1. trigonal Sn2GeTe3 (No. 164): DFT (PBEsol) volume 29.1 Å³/atom
2. lonsdaleite (carbon) (No. 194): rSCAN volume 5.6 Å³/atom; vs experimental value: volume 5.56 Å³/atom (diffraction)
3. rhombohedral ZrWTi2C4 (No. 166), under biaxial strain of -1.5% in the (0001) plane: DFT (r2SCAN) volume 10.7 Å³/atom
4. infinite-layer CaCuO2: RPBE volume 12.5 Å³/atom
5. tetragonal Ni3Fe (No. 139): DFT (PBEsol) volume 10.6 Å³/atom; vs experimental value: Ni3Fe (Pm-3m): volume 11.14 Å³/atom (diffraction)
6. orthorhombic Ba2SnTiO6 (No. 25): LAK volume 13.9 Å³/atom
7. trigonal MgHg2STe2 (No. 156): DFT (r2SCAN) volume 31.5 Å³/atom
8. CsCl-type TiRu, at a pressure of 3 GPa: DFT-LDA volume 13.7 Å³/atom; vs experimental value: TiRu (Pm-3m) at ambient pressure: volume 14.47 Å³/atom (diffraction)
9. trigonal Mg2SSe (No. 156): DFT-LDA volume 24.1 Å³/atom
10. tetragonal Sr2TiN2Br2 (No. 139), [001] axis strained uniaxially by +1.6%: DFT (PBEsol) volume 19.8 Å³/atom
11. orthorhombic InGa2As3 (No. 20): GFN1-xTB (tight binding) volume 24.2 Å³/atom
12. monoclinic Ti2GeSi3 (No. 13), under biaxial strain of +2% in the (001) plane: PET-OMat-S (machine-learned potential) volume 15.1 Å³/atom